We ran PBEsol on Nb2WMo(110) surface (space group P4/mmm, tetragonal) (slab thickness = 6.8 Å) and found that its N(E) within ~0.2 eV of E_F is 1.093 states/eV per atom. We ran r2SCAN on Y4CTe2 (space group C2/m, monoclinic) (remark: doubtful: the average over energy may be far from the value at the Fermi level itself, and can even change the other way) and found that its N(E) within ~0.2 eV of E_F is 0.523 states/eV per atom. We ran LDA on K3BAs2(110) surface (space group C2/c, monoclinic) (slab thickness = 12.6 Å) and found that its E_vac − E_CBM is 1.98 eV. When Ba5SbP2 (space group Fmmm, orthorhombic) is calculated with vdW-DF-cx, the N(E) within ~0.4 eV of E_F is 0.525 states/eV per atom. When YCo2In(001) surface (space group Pmma, orthorhombic) (slab thickness = 14.1 Å) is calculated with PBEsol, the magnetic moment per atom is 0.52 μB/atom. When Ti replacing In (TiIn) in InAlSe3 (space group Cc, monoclinic) (site fraction 1/6) is calculated with LDA, the total magnetic moment per cell is 0.979 μ_B and the largest single-site spin moment (m_max) is 0.906 μ_B. When Re replacing Fe (ReFe) in rhombohedral bismuth ferrite (site fraction 1/8) is calculated with r2SCAN+rVV10, the ΔE_sub is 1.69 eV. We ran PBEsol on a neutral Te-on-S antisite defect (TeS) in Zn3S2Te (space group Imm2, orthorhombic) (30-site supercell, all Δμ = 0 relative to the elemental phases) and found that its formation energy is 1.03 eV. When Pt substituting for Sn in Cu2ZnSnSe4 (space group I-42m) (1 in 4) is calculated with GAM (remark: doubtful: it includes the strain energy of another functional's geometry), the ΔE_sub is 1.75 eV. When Ca2PbBr6(10-10) surface (space group P-31m, trigonal) (slab thickness = 12.6 Å) is calculated with SevenNet-l3i5+D3(BJ) (machine-learned potential), the γ_surf is 0.41 J m⁻². We ran r2SCAN on Ca3RhCu(001) surface (space group Pmmn, orthorhombic) (slab thickness = 6.5 Å) and found that its electron work function is 3.35 eV. We ran HSE06 on Sc6RhAs2 (space group P-62m, hexagonal) and found that its N(E) within ~0.2 eV of E_F is 0.825 states/eV per atom. When Nb13Au3 (space group Pmmm, orthorhombic) is calculated with LDA, the N(E) within ~0.4 eV of E_F is 1.065 states/eV per atom. We ran PBEsol on Al replacing Zn (AlZn) in Zn4SnGeO8 (space group I-4m2, tetragonal) (site fraction 1/8) and found that its a is 6.015 Å, its lattice constant c is 8.489 Å, its mean dopant-site bond length (CN = 6) is 1.947 Å and its relative variation of the volume per atom is -0.211 %. In experiments on ZrO2 (monoclinic, P21/c), the formation enthalpy is -263.1 kcal/mol (298 K). We ran r2SCAN on cotunnite-type ZrO2 (space group Pnma) and found that its formation energy per atom is -3.72 eV atom⁻¹. We ran PBEsol on Fe5Sn (space group C2/m, monoclinic) and found that its min. optical phonon freq. at Γ (imag. as negative) is 129.8 1/cm. When IrIn2O6(001) surface (space group Pnnm, orthorhombic) (slab thickness = 13.1 Å) is calculated with LDA, the computed band gap E_g is 0.00 eV. When the (100) surface of CaAl4 (space group I4/mmm) (6.4 Å film) is calculated with HSE06 (remark: doubtful: it includes the strain energy of another functional's geometry), the γ_surf is 0.91 J m⁻². When Z-phase TaCrN(100) surface (space group P4/nmm, tetragonal) (slab thickness = 7.5 Å) is calculated with PBEsol, the γ_surf is 3.63 J m⁻². We ran HSE06 on a neutral missing Zn atom (VZn) (site 2 of 2) in Ti12AgZn3 (space group P4/mmm, tetragonal) (32-site supercell, all Δμ = 0 relative to the elemental phases) (remark: doubtful: it includes the strain energy of another functional's geometry) and found that its formation energy is 3.53 eV. As measured, CaCuIn2 (Cmcm) has a = 4.442, b = 10.68, c = 7.449 Å (diffraction, on the paper's own axes). We ran r2SCAN on CaCuIn2 (space group Cmcm, orthorhombic) and found that its a is 4.431 Å, its cell parameter along the b axis is 10.76 Å and its lattice constant c is 7.417 Å. When Ge replacing Sn (GeSn) in MnCo2Sn (space group P4/mmm, tetragonal) (25% Ge-doped) is calculated with PBEsol+DMFT, the max. long-lived d moment (PM state) is 3.481 μ_B and the largest instantaneous d-shell moment m_inst is 3.643 μ_B. When O replacing N (ON) (site 2 of 3) in SrZnC2N4 (space group P21/m, monoclinic) (site fraction 1/16) is calculated with r2SCAN, the total magnetic moment per cell is 1 μ_B and the largest single-site spin moment (m_max) is 0.206 μ_B. When KGaPo2 (space group I4/mcm, tetragonal) is calculated with PBEsol, the bulk elastic modulus is 19 GPa. When a neutral La vacancy in LaCo2BP (space group I4mm) (25-atom cell, from the pure elements) is calculated with PBEsol, the formation energy is 3.75 eV. When a neutral missing Sr atom (VSr) in SrZnSi (space group P63/mmc, hexagonal) (supercell of 24 atoms) is calculated with r2SCAN, the avg. 1NN radial relaxation around the defect (+ outward, − inward) is -0.020 Å and the maximum displacement of a host atom from its unrelaxed position is 0.080 Å. We ran HSE06 on BaO3 (space group Aea2) and found that its formation energy per atom is -1.41 eV atom⁻¹. When MgPd5Al4(110) surface (space group P4/mmm, tetragonal) (slab thickness = 4.3 Å) is calculated with r2SCAN+D3(BJ), the electron work function is 4.57 eV. As measured, CoSi2 (Fm-3m) has a bulk modulus of 158 GPa (298 K, 660 Å film on Si(100), from fitted C11 and C12, Brillouin scattering). When fluorite-type cobalt disilicide is calculated with SOGGA11, the bulk elastic modulus is 160 GPa. When a neutral native Ba interstitial (Ba(i)) in K2BaThS4 (space group P2/m, monoclinic) (supercell of 32 atoms) is calculated with r2SCAN+rVV10 (remark: doubtful: the moment doesn't fit the electron count, so bands are partly filled on this k-mesh), the computed largest energy gap near the Fermi level is 2.467 eV and the computed energy separation between the highest filled and lowest empty states is 0.000 eV. When Mg substituting for Al in Cu2InAlO4 (space group Imm2) (1 in 4) is calculated with PBEsol+U, the total magnetic moment per cell is 1 μ_B and the largest single-site spin moment (m_max) is 0.133 μ_B. We ran LDA+U on a two-dimensional (2D) nanosheet of MnSeF (space group P3m1, trigonal) (1 monolayer) (remark: doubtful) and found that its electron work function is 5.95 eV.